Simulation summary

1T-HfTe2 [No. 164] | r2SCAN+rVV10 | density of states within about 0.2 eV of the Fermi level 0.166 states/eV per atom | mean Fermi velocity 3.700 10⁵ m/s
Sr3V2O8 [C2] | AM05 (remark: doubtful: it includes the strain energy of another functional's geometry) | formation energy -2.96 eV per atom
PbMn2F6 [P-31m] | HSE06 | largest spin moment on one atom 4.645 μB
WSTe [P63mc] | rev-vdW-DF2 | bulk modulus 53 GPa
Ruddlesden-Popper Sr2SnO4 [No. 139], 3 GPa | r2SCAN | computed smallest direct gap 4.121 eV; vs experiment: Sr2SnO4 (Cmce) at ambient pressure: optical gap 4.6 eV (roughly, at an unstated temperature, by optical absorption)
Pd3NiSn2Sb6 [No. 148] | PBEsol | density of states within about 0.4 eV of the Fermi level 0.434 states/eV per atom
YPtP [P-6m2] | r2SCAN | density of states within about 0.2 eV of the Fermi level 0.359 states/eV per atom | mean Fermi velocity 5.591 10⁵ m/s | shear modulus (Hill average) 56.65 GPa | Young's modulus (Hill average) 149.6 GPa | elastic constant C11 257.8 GPa | elastic constant C12 155.2 GPa
KHgN3O6 [No. 146] | PBEsol (remark: doubtful) | lattice constant c 9.420 Å